## ScCr2AlO6 [R3, rhombohedral], [0001] axis strained uniaxially by +0.8%
LDA+U results
total magnetic moment per atom: 0.6 μB per atom

## AsS2 [P21, monoclinic]
rev-vdW-DF2 results
B_0: 20 GPa

## wurtzstannite Cu2CdGeS4, [001] axis strained uniaxially by -0.8%
HSE06 results
cell volume per atom: 20 A^3/atom
lab value: unstrained Cu2CdGeS4 (Pmn21): volume 19.85 Å³/atom (diffraction)

## La2ScInN [P4/mmm, tetragonal]
BEEF-vdW results
formation energy from the elements: -0.9 eV per atom

## LaSH [P-6m2, hexagonal], P = 3 GPa
HSE06 results
calculated smallest valence-to-conduction band gap at the same k-point: 3.388 eV
hole conductivity effective mass (directional harmonic mean): 0.380 mₑ

## La3Pt2O7 [I4/mmm], on the lattice of La3Ni2O7
r²SCAN results
density of states within about 0.4 eV of the Fermi energy: 0.131 states/eV per atom

## MnFeCo2Ni [Fmm2, orthorhombic], +2.4% isotropic strain within the (001) plane
SevenNet-0 (machine-learned potential) results
remark: doubtful: it relaxed to a cell whose proportions differ from the given one's by over 8%
cell volume per atom: 11 A^3/atom

## Ca3SnO5 [I4/mcm, tetragonal]
DD-PBE0 results
calculated smallest valence-to-conduction band gap at the same k-point: 3.312 eV

## ThSnSe3 [P21/m, monoclinic]
MS1 results
calculated smallest valence-to-conduction band gap at the same k-point: 1.090 eV

## Mn2Pt5Co [P3m1, trigonal], +1.5% isotropic strain within the (0001) plane
MACE-MPA-0 (machine-learned potential) results
cell volume per atom: 15 A^3/atom

## La3YLu2O9 [P3m1, trigonal], -3% isotropic strain within the (10-10) plane
HSE06 results
calculated smallest valence-to-conduction band gap at the same k-point: 5.224 eV

## TiSn2S2Te2Se2 [C2/m, monoclinic]
rev-vdW-DF2 results
cell volume per atom: 26 A^3/atom

## Sr2SeI2 [R-3m]
PBEsol+D3(BJ) results
hole conductivity effective mass (directional harmonic mean): 0.504 mₑ
shear modulus (VRH average): 13.07 GPa
Young's modulus E in the Hill approximation: 33.13 GPa
second-order elastic constant C11: 46.02 GPa
second-order elastic constant C12: 12.72 GPa

## HfO2 [Pmn21, orthorhombic]
M06-2X results
calculated energy gap: 8.5 eV
lab value: HfO2 (phase not stated): band gap 5.9 eV

## Zr2TiCo3Cu6 [Cmmm, orthorhombic]
r2SCAN+rVV10 results
density of states within about 0.4 eV of the Fermi energy: 0.374 states/eV per atom

## Hf2W2C3 [C2/m, monoclinic]
MACE-MPA-0 (machine-learned potential) results
formation energy from the elements: -0.6 eV per atom